Computed values

Q: What does r²SCAN give for ZrHf4Co [P4/mmm] (+1.2% uniaxial strain along [001])?
A: The lattice parameter along the a axis is 3.159 Å, the c-axis lattice parameter is 12.10 Å, the density is 11.88 g/cc, the nearest-neighbor distance averaged over all atoms is 2.919 Å, the minimum distance from Zr to its nearest neighbors is 3.159 Å and the maximum first-shell Zr–neighbour separation r_max is 3.244 Å.

When unstrained GeO2 (amorphous, glass) is measured, the density is 3.65 g/cm³. When unstrained GeO2 (α-cristobalite type, P41212) is measured, a = 4.99, c = 7.06 Å.
Task: estimate the HSE06 result for cristobalite-type germanium dioxide [P4_12_12] (+1.6% (100) biaxial strain).
Answer: c-axis lattice parameter 7.333 Å, density 3.601 g/cc, nearest-neighbor distance averaged over all atoms 1.736 Å, minimum distance from Ge to its nearest neighbors 1.735 Å, maximum first-shell Ge–neighbour separation r_max 1.739 Å and strain perpendicular to the (100) plane -0.261 %

Task: estimate the PET-OMat-S (machine-learned potential) result for Pd7W [Fm-3m] (remark: without LO-TO splitting).
Answer: ω_max(Γ) 218 cm-1

Q: What does r²SCAN give for CdZnSnO4 [Pmma] (-3% uniaxial strain along [001], other dimensions held)?
A: The nearest-neighbor distance averaged over all atoms is 2.015 Å, the minimum distance from Sn to its nearest neighbors is 1.961 Å and the maximum first-shell Sn–neighbour separation r_max is 2.133 Å.

Task: estimate the r²SCAN result for tetragonal gadolinium niobate (+1.2% (001) biaxial strain).
Answer: highest spin magnetic moment among all atomic sites 6.751 μB

Q: What does rVV10 give for IrCrTe [Cmcm] (under 4 GPa)?
A: The spectral reflectance at 589 nm is 59.13 %, the refractive index at 589 nm is 4.866, the optical constant k at λ = 589 nm is 3.636, the refractive index at 193 nm is 1.452 and the optical constant k at λ = 193 nm is 2.012.

Q: What does PBEsol give for RuPd3Ir2Si3 [Amm2] (on the lattice of RuPd3Ni2Si3)?
A: The average DOS within approximately ±0.2 eV of the Fermi level is 0.525 states/eV per atom, the VRH shear modulus G is 91.01 GPa, the E_VRH is 250.7 GPa, the Poisson's ratio from the Hill-averaged bulk and shear moduli is 0.377, the polycrystalline longitudinal sound velocity is 6.001 km/s and the polycrystalline transverse sound velocity is 2.666 km/s.

Q: What does PBEsol+DMFT give for ZnTiLa2As2O2 [P-4m2] (keeping the La2TiZnSb2O2 lattice)?
A: The largest lasting magnetic moment of any d shell in the paramagnetic regime is 0.679 μB, the maximum short-time (τ = 0) d-shell moment is 1.744 μB and the mass enhancement factor is 1.489.

Q: What does GW (G0W0 from HSE06) give for HgSb2SeSCl2 [Cm] (+2% biaxial strain in the (100) plane, other dimensions held)?
A: The calculated minimum direct band gap is 2.569 eV.

Q: What does LDA give for Be2Ge [Fm-3m]?
A: The average DOS within approximately ±0.2 eV of the Fermi level is 0.084 states/eV per atom, the VRH shear modulus G is 56.18 GPa, the E_VRH is 142.6 GPa, the stiffness matrix element C11 is 149.8 GPa, the stiffness matrix element C12 is 79.69 GPa and the stiffness matrix element C44 is 77.12 GPa.

Task: estimate the PBEsol result for Hf3Ge2 [P4/mbm] (under 7.5 GPa).
Answer: average DOS within approximately ±0.2 eV of the Fermi level 0.660 states/eV per atom

Q: What does PET-OMat-S (machine-learned potential) give for PbSr2B3P3O15 [C2] (+3% uniaxial strain parallel to [100])?
A: The volume is 12.3 A^3/atom.

Task: estimate the HSE06+D3(BJ) result for C20H20AsF6O4S12 [P-1] (under 2 GPa).
Answer: average DOS within approximately ±0.4 eV of the Fermi level 0.056 states/eV per atom

Task: estimate the PET-OMat-S (machine-learned potential) result for Zn2PdY3 [P4/mmm].
Answer: volume 22.4 A^3/atom

Task: estimate the PBEsol result for ordered Sn0.375Ge0.625S [Cm].
Answer: E_f -0.35 eV atom⁻¹

Q: What does PBEsol give for BiCuBaS3 [P2_1/m] (+0.75% uniaxial strain parallel to [010])?
A: The energy difference ΔE with respect to the unstrained lattice is 0.335 meV/atom and the uniaxial tensile stress (negative in compression) is 0.628 GPa.

Q: What does HSEsol give for MoCrB4 [P6/mmm] (remark: doubtful)?
A: The volume is 8.1 A^3/atom.

Task: estimate the PBEsol result for In2TaTi3C2 [P3m1].
Answer: stiffness matrix element C33 268.3 GPa, stiffness matrix element C44 103.2 GPa, Poisson's ratio from the Hill-averaged bulk and shear moduli 0.216, polycrystalline longitudinal sound velocity 6.019 km/s, polycrystalline transverse sound velocity 3.621 km/s and elastic Debye temperature θD 485.9 K

As measured, Xe (Fm-3m) has a band gap of 9.3 eV (6 K, Wannier fit to the exciton series in reflectivity).
Q: What does rVV10 give for fcc xenon?
A: The calculated minimum direct band gap is 5.739 eV.

Q: What does vdW-DF2 give for C7H9NO2S [P1] (-0.75% (100) biaxial strain)?
A: The calculated electronic band gap is 4.01 eV.

Task: estimate the optB86b-vdW result for Nb2CaKO6 [Cmmm] (under +4.5% shear between [010] and [001]).
Answer: average DOS within approximately ±0.2 eV of the Fermi level 0.181 states/eV per atom

Q: What does PBEsol give for CsIBr6 [R-3]?
A: The E_f is -0.66 eV atom⁻¹.

Task: estimate the HSE06 result for H8N2ClF [F-43m] (under 5 GPa).
Answer: lattice parameter along the a axis 6.970 Å, density 1.776 g/cc, nearest-neighbor distance averaged over all atoms 1.190 Å, minimum distance from F to its nearest neighbors 1.983 Å, maximum first-shell F–neighbour separation r_max 1.983 Å and relative change in volume ΔV/V0 -11.90 %

Task: estimate the HSE06 result for K4Ca4AsP3 [P-1].
Answer: E_f -0.88 eV atom⁻¹

Q: What does HSE06+D3 give for C2H5O3Re [P2_1/c] (under 6 GPa)?
A: The calculated minimum direct band gap is 4.694 eV.

Q: What does r²SCAN give for SnIrTiLi [F-43m]?
A: The lowest q = 0 optical phonon frequency ν_opt (minus sign if imaginary) is 168.0 cm-1.

Task: estimate the MS-PBEl result for ordered ScSe0.2S0.8 [R-3m].
Answer: E_f -1.80 eV atom⁻¹

Task: estimate the PBEsol result for Ga5In2PSb6 [R3m].
Answer: volume 29.0 A^3/atom

Q: What does PBEsol give for Pb2NiGd [P4/nmm]?
A: The volume is 22.9 A^3/atom.

Task: estimate the PBEsol result for PrRbSe2 [R-3m] (under 1 GPa).
Answer: mean carrier speed at the Fermi energy 0.434 10⁵ m/s, spin polarisation near the Fermi level 100 % and highest spin magnetic moment among all atomic sites 1.929 μB

Task: estimate the PET-OMat-S (machine-learned potential) result for HgBr3 [C2].
Answer: bulk modulus 2 GPa

Task: estimate the rSCAN result for AgKO2 [C2/m] (remark: doubtful: it includes the strain energy of another functional's geometry).
Answer: ΔE relative to Pmmm 11.19 meV/atom